Simulation summary

Task: estimate the PBEsol result for Zn5MgS3Se3 (space group P3m1, trigonal) (+2.4% (0001) biaxial strain).
Answer: static dielectric constant 10

Task: estimate the PBEsol result for Ga2InP3 (space group C2/m, monoclinic).
Answer: V/N 22 Å³ per atom

Task: estimate the BEEF-vdW result for Sn2Au (space group Pnnm, orthorhombic) (remark: doubtful: it relaxed to a cell whose proportions differ from the given one's by over 8%).
Answer: calculated E_gap 0.0 eV
As measured, Sn2Au (Pbca) has a band gap of 0 eV (a metal, no gap).

Q: What does MACE-MPA-0 (machine-learned potential) give for Na2KH3 (space group Immm, orthorhombic)?
A: The lowest optical phonon frequency at Γ (imaginary shown as negative) is -82.64 cm^-1.

Q: What does r²SCAN give for GaAg3 (space group Pm-3m, cubic) (+1.6% (111) biaxial strain, out-of-plane dimension fixed)?
A: The mean NN distance is 2.897 Å, the shortest bond length from Ga to its first coordination sphere is 2.897 Å and the longest Ga bond length in the first coordination shell is 2.928 Å.

Task: estimate the HSE06 result for CoZr2 (space group I4/mcm, tetragonal).
Answer: lowest optical phonon frequency at Γ (imaginary shown as negative) 94.07 cm^-1

Q: What does LDA give for wurtzite cadmium telluride (+3% (11-20) biaxial strain) (remark: without LO-TO splitting)?
A: The highest-frequency Γ mode without LO–TO splitting is 145 cm^-1.
In the lab, unstrained CdTe (F-43m) shows a highest zone-centre phonon of 141 cm⁻¹ (Raman scattering).

Q: What does PBEsol give for InNb5 (space group P4/mmm, tetragonal)?
A: The bulk elastic modulus is 166 GPa.

Task: estimate the PBEsol result for Hf2Nb3Mo (space group Cmmm).
Answer: DOS near E_F (about ±0.4 eV) 1.159 states/eV per atom, Voigt–Reuss–Hill shear modulus 49.05 GPa, E_Hill 133.1 GPa, maximum zone-centre phonon frequency ω_max of the modelled cell 207.8 cm^-1, mixing energy relative to Hf5Mo and Nb5Mo in the Cmmm structure 44.07 meV atom⁻¹ and ν_VRH 0.357

Task: estimate the PBEsol+DMFT result for GaMnGe (space group Fmmm, orthorhombic).
Answer: calculated E_gap 0.0 eV

Q: What does r²SCAN give for silicon carbide (space group I212121, orthorhombic) (+1% (001) biaxial strain)?
A: The calculated E_gap is 0.0 eV.
Experiment gives unstrained SiC (phase not stated) a band gap of 2.3 eV (298 K, one of two polymorphs).

Q: What does PBEsol give for InTi2ScC (space group P4/mmm, tetragonal)?
A: The elastic stiffness c33 is 286.8 GPa, the elastic stiffness c44 is 86.53 GPa, the unscreened plasma energy averaged over polarisation directions is 3.182 eV, the in-plane Drude plasma frequency is 3.078 eV, the Drude plasma energy ħω_p along the c axis is 3.380 eV and the direction-averaged ρλ is 15.28 10⁻¹⁶ Ω m².

Task: estimate the PBEsol result for Ca2ScAg3 (space group P4/mmm).
Answer: DOS near E_F (about ±0.2 eV) 0.750 states/eV per atom, Voigt–Reuss–Hill shear modulus 21.64 GPa, E_Hill 57.24 GPa, elastic stiffness c11 72.37 GPa, elastic stiffness c12 47.02 GPa and elastic stiffness c13 41.47 GPa

Task: estimate the r²SCAN result for Co2CaSi2 (space group I4/mmm, tetragonal) (uniaxially strained by +2% along [110]).
Answer: mean strain normal to the load axis -0.430 %

Q: What does LDA give for wurtzite magnesium telluride (space group P63mc, hexagonal) (uniaxially strained by -3% along [11-20])?
A: The energy difference ΔE with respect to the unstrained lattice is 3.241 meV atom⁻¹ and the σ (uniaxial, tension positive) is -1.078 GPa.

Q: What does PET-OMat-S+D3(BJ) (machine-learned potential) give for NaInP2Se3S3 (space group P1) (on the lattice of NaAlP2Se3S3)?
A: The lowest optical phonon frequency at Γ (imaginary shown as negative) is 32.84 cm^-1.

Task: estimate the rVV10 result for Ir4Se3SF4 (space group R3m).
Answer: V/N 17 Å³ per atom

Task: estimate the r²SCAN result for Ga2Cu2CaLa (space group P-3m1, trigonal) (with the lattice vectors of SrCaCu2Ga2).
Answer: DOS near E_F (about ±0.2 eV) 0.779 states/eV per atom, unscreened plasma energy averaged over polarisation directions 4.715 eV, in-plane Drude plasma frequency 5.152 eV, Drude plasma energy ħω_p along the c axis 3.689 eV, direction-averaged ρλ 11.88 10⁻¹⁶ Ω m² and basal-plane resistivity scaling figure of merit (ρ_0λ) 10.41 10⁻¹⁶ Ω m²

Q: What does r²SCAN give for VTiTaSi6 (space group Fmm2, orthorhombic)?
A: The heat of formation is -0.3 eV atom⁻¹.

Q: What does PBEsol give for SnSr6GeO2 (space group Fm-3m, cubic)?
A: The Voigt–Reuss–Hill shear modulus is 39.82 GPa, the E_Hill is 94.26 GPa, the maximum zone-centre phonon frequency ω_max of the modelled cell is 341.9 cm^-1, the ν_VRH is 0.184, the longitudinal wave velocity of the polycrystalline aggregate is 4.621 km/s and the polycrystalline transverse sound velocity is 2.877 km/s.

Q: What does PBEsol give for In2YRbI6 (space group R3, rhombohedral)?
A: The V/N is 45 Å³ per atom.

Task: estimate the PBEsol result for ScPdAu4 (space group C2/m).
Answer: lattice parameter a 5.035 Å, unit-cell edge length b 8.623 Å, unit cell dimension c 5.008 Å, theoretical density 15.49 g cm⁻³, mean NN distance 2.802 Å and angle between the a and c axes of the conventional cell 112.2 degrees

Task: estimate the mBEEF result for Au3AgLa (space group Imm2, orthorhombic).
Answer: heat of formation -0.6 eV atom⁻¹

Task: estimate the N12 result for Ge2HfO4 (space group P42/mbc, tetragonal).
Answer: electron effective mass m* 0.67 mₑ